Calculated properties

With DFT (r2SCAN), we obtain for Nb2N3 (Pnma) a shear modulus G of 145.6 GPa and a Young's modulus of 380 GPa. With DFT (r2SCAN), we obtain for NiPd2Cu5 (I4/mmm) a shear modulus G of 57 GPa and a Young's modulus of 155 GPa. Calculations on Ti24W32C39 (R3m) with DFT (r2SCAN) yield a shear modulus G of 146.8 GPa and a Young's modulus of 379 GPa. With DFT (r2SCAN), we obtain for KBaMn4Cu2As5 (#107) a shear modulus G of 23 GPa and a Young's modulus of 57 GPa. Calculations on aluminum nitride (#223) with DFT (r2SCAN) yield a shear modulus G of 81 GPa and a Young's modulus of 210 GPa. Experiment gives AlN (P63mc) a shear modulus of 131 GPa and a Young's modulus of 320 GPa (ceramic, 170 W/m/K grade substrate). Calculations on CuFeSc2O5 (P-6m2) with r2SCAN+U yield a shear modulus G of 55 GPa and a Young's modulus of 150 GPa. Calculations on As2Po2Te (#166) with r2SCAN+rVV10 yield a shear modulus G of 23 GPa and a Young's modulus of 57 GPa. Calculations on NaSrSb (P63/mmc) with r2SCAN+rVV10 yield a shear modulus G of 24 GPa and a Young's modulus of 57 GPa. With DFT (r2SCAN), we obtain for Na5BO4 (#23) a shear modulus G of 39 GPa and a Young's modulus of 98 GPa. Calculations on γ-triphosphorus pentanitride with DFT (r2SCAN) yield a shear modulus G of 129 GPa and a Young's modulus of 299 GPa. With DFT (r2SCAN), we obtain for Sr3MgPtO6 (#167) a shear modulus G of 67 GPa and a Young's modulus of 170 GPa. With r2SCAN+D4, we obtain for W26S53 (#1) a shear modulus G of 33 GPa and a Young's modulus of 82 GPa. Calculations on SrLa3Mn3AlSi4B12 (#1) with DFT (r2SCAN) yield a shear modulus G of 94 GPa and a Young's modulus of 224 GPa. With DFT (r2SCAN), we obtain for Li2Fe2Os2O9 (#165) a shear modulus G of 77 GPa and a Young's modulus of 200 GPa. Calculations on RbRaAs (P63/mmc) with DFT (r2SCAN) yield a shear modulus G of 15 GPa and a Young's modulus of 38 GPa. Calculations on SrCr2O4 (Pnma) with r2SCAN+U yield a shear modulus G of 109 GPa and a Young's modulus of 273 GPa. With DFT (r2SCAN), we obtain for NaCl-type barium sulfide a shear modulus G of 25.9 GPa and a Young's modulus of 65.1 GPa. Calculations on tetrairon nitride (#115) with DFT (r2SCAN) yield a shear modulus G of 45 GPa and a Young's modulus of 124 GPa. In the lab, Fe4N (γ', Pm-3m) shows a Young's modulus of 159 GPa. With DFT (r2SCAN), we obtain for NbN (Fm-3m) a shear modulus G of 134 GPa and a Young's modulus of 353 GPa. Measurements on it find a shear modulus of 165 GPa (Voigt average of elastic constants measured by neutron scattering) and a Young's modulus of 360 GPa (cubic, 298 K). With DFT (r2SCAN), we obtain for Zr2VAl3 (#194) a shear modulus G of 91 GPa and a Young's modulus of 218 GPa. With DFT (r2SCAN), we obtain for LaMo2Al20 (Fd-3m) a shear modulus G of 60.7 GPa and a Young's modulus of 152 GPa. Calculations on LiCa6Ni3O12 (R-3) with DFT (r2SCAN) yield a shear modulus G of 73 GPa and a Young's modulus of 184 GPa. Calculations on C5HB2N2 (R-3m) with r2SCAN+rVV10 yield a shear modulus G of 110 GPa and a Young's modulus of 265 GPa. Calculations on Nb2V4InSn (Pmmn) with DFT (r2SCAN) yield a shear modulus G of 76 GPa and a Young's modulus of 190 GPa. Calculations on NaCaNi2Ti8N12 (#51) with DFT (r2SCAN) yield a shear modulus G of 84 GPa and a Young's modulus of 223 GPa. Calculations on TiVSn (#193) with DFT (r2SCAN) yield a shear modulus G of 56 GPa and a Young's modulus of 140 GPa. With r2SCAN+rVV10, we obtain for NaMgHgSbTe (#156) a shear modulus G of 16 GPa and a Young's modulus of 41 GPa. Calculations on Sc3Nb2Fe8Zn2 (#82) with DFT (r2SCAN) yield a shear modulus G of 63 GPa and a Young's modulus of 162 GPa. Calculations on ordered NiSe0.25S0.75 (#187) with DFT (r2SCAN) yield a shear modulus G of 48 GPa and a Young's modulus of 124 GPa. Calculations on Nb2SiO4 (#227) with DFT (r2SCAN) yield a shear modulus G of 107 GPa and a Young's modulus of 278 GPa. Calculations on CoNiGe (#62) with DFT (r2SCAN) yield a shear modulus G of 65 GPa and a Young's modulus of 174 GPa. Calculations on alpha-aluminum sulfide with DFT (r2SCAN) yield a shear modulus G of 26 GPa and a Young's modulus of 63 GPa.